compound	symmetry	case	method	remark	calculated minimum direct band gap [eV]	observed
CaMgF₂I₂	R3̄m	on the lattice of CaCdF2I2	DFT-PBE	-	3.229	-
GeSi₃	R3m	-	DFT (LDA)	-	1.242	-
TiWO5	Cc	-	mBJ	-	2.945	-
TiSn₃O₈	Immm	-	DFT-HSE06	-	3.389	-
LiAlH₄ (lithium aluminum hydride)	P4̄3m	+0.75% biaxial strain in the (110) plane	HSE06@PBE	-	6.502	-
cubic aluminum nitride	F4̄3m	+2% uniaxial strain along [001], other dimensions held	PBE0+D4	-	5.843	AlN (F-43m): smallest direct gap 5.93 eV (film, spectroscopic ellipsometry)
AlPO₄ (aluminum phosphate)	I4̄	-2.25% biaxial strain in the (001) plane	DFT (LDA)	-	6.002	-
TiSnO₄	Cmmm	-	GW (G₀W₀@LDA)	-	3.401	-
Mg₂CdZnSe₄	P4mm	-	DFT-PBE	doubtful: the gap is so narrow that the bands may be crossed or inverted	0.496	-
CdZnSeTe	Pmm2	-2.4% biaxial strain in the (100) plane, other dimensions held	DFT-PBE	-	0.693	-
W₃MoS₄Se₄	P6̄m2	-	DFT-HSE06	-	1.068	-
CsAsF₆ (cesium hexafluoroarsenate)	R3̄	on the lattice of RbAsF6	r²SCAN+rVV10+SOC	-	7.113	-
Zn₃SeTe₂	I4̄m2	+2.4% uniaxial strain along [001], other dimensions held	PBE0@PBE	-	2.548	-
Bi₃Te₂Se	P3m1	-	DFT (LDA)	-	0.211	-
WN₂ (tungsten dinitride)	P6₃/mmc	+2.4% uniaxial strain along [0001]	PBE0@PBE	-	3.072	-
h-scandium nitride	-	-	HSE06+D3(BJ)-ATM	-	2.311	ScN (rock-salt, Fm-3m): smallest direct gap 2.1 eV